First-principles data

Formula & Symmetry & System & measured & Method & Result \\
\hline
Ca3Ag2Al7 & R-3m & (10-14) surface & - & r²SCAN & surface energy 1.05 J/m2 \\
ThTe4 & I222 & - & - & r2SCAN+rVV10 & computed least direct gap 0.75 eV \\
orthorhombic Sc₂SiO₅ (scandium oxyorthosilicate) & Pnnm, orthorhombic & - & - & HSE & computed least direct gap 6.52 eV \\
alpha-bismuth(III) oxide & P2₁/c, monoclinic & ion: Cu, by: interstitial, directions: 1 & - & a search for hops corrected in HSE06 (with a learned potential, which alone relaxed some or all structures) & migration barrier for interstitial Cu along the easiest path, by HSE06 0.77 eV \\
Y3Bi5O12 & I-43m & - & - & r²SCAN & bulk modulus 70 GPa \\
NiAs-type barium monoxide & P6₃/mmc, hexagonal & - & BaO (phase not stated): electron mass = 0.86 m_e (500 to 700 K, polaron, Hall mobility) & r2SCAN, without spin-orbit coupling, over all directions & mean electron mass 0.54 m_e \\
monoclinic K₂Ra₂BaO₄ & Cm, monoclinic & - & - & r²SCAN & bulk modulus 32 GPa \\
tetragonal CrNbO₄ (chromium niobate) & I4₁md, tetragonal & - & CrNbO4 (alloy, P42/mnm): band gap = 2.39 eV (UV-vis diffuse reflectance) & HSE & computed least direct gap 3.65 eV; density 5.36 g/cm³; energy above competing phases 29 meV/atom \\